Computed values

When Fe2AlB2 (iron aluminum boride) (P4/mbm, #127) (transition: Curie) is calculated with PBE linear response, Monte Carlo, the Curie temperature from linear-response exchange parameters is 482 K. Measurements on Fe2AlB2 (Cmmm) find a Curie temperature of 280 K (from an Arrott plot, on a polycrystal). We ran r²SCAN+U linear response, Monte Carlo on LaMnO3 (lanthanum manganite) (P21/c, #14) (transition: Curie) and found that its Curie temperature from linear-response exchange parameters is 546 K. Experiment gives LaMnO3 (rhombohedral, R-3c) a Curie temperature of 140 K. When CsFeO2 (cesium iron oxide) (P63mc, #186) (transition: Curie) is calculated with r²SCAN linear response, Monte Carlo, the Curie temperature from linear-response exchange parameters is 1067 K. When RbFePdF6 (rubidium iron palladium fluoride) (P4/nmm, #129) is calculated with r²SCAN linear response, Monte Carlo, the Curie temperature from linear-response exchange parameters is 542 K. We ran PBE linear response, Monte Carlo on C1b SnAuMn (transition: Curie) and found that its Curie temperature from linear-response exchange parameters is 754 K. Experimentally, it has a Curie temperature of 570 K. We ran PBE linear response, Monte Carlo on ordered CoSe0.5S1.5 (P21, #4) (transition: Curie) and found that its Curie temperature from linear-response exchange parameters is 359 K. We ran PBE linear response, Monte Carlo on Fe7Pt intermetallic (Im-3m, #229) (transition: Curie) and found that its Curie temperature from linear-response exchange parameters is 1172 K. When MnBe4N4F (I-4, #82) (transition: Curie) is calculated with r²SCAN linear response, Monte Carlo, the Curie temperature from linear-response exchange parameters is 60 K. We ran PBE+U linear response, Monte Carlo on Sr2CrRuO6 (Cmc21) (transition: Curie) and found that its Curie temperature from linear-response exchange parameters is 537 K. When Ba2CrOsO6 (P63mc) (transition: Curie) is calculated with r²SCAN linear response, Monte Carlo, the Curie temperature from linear-response exchange parameters is 621 K. We ran PBE linear response, Monte Carlo on Fe3Ba6Ge5Te5 (R-3m, #166) (transition: Curie) and found that its Curie temperature from linear-response exchange parameters is 361 K. We ran r²SCAN linear response, Monte Carlo on KMnCrSe2 (I-4m2) (transition: Curie) and found that its Curie temperature from linear-response exchange parameters is 662 K.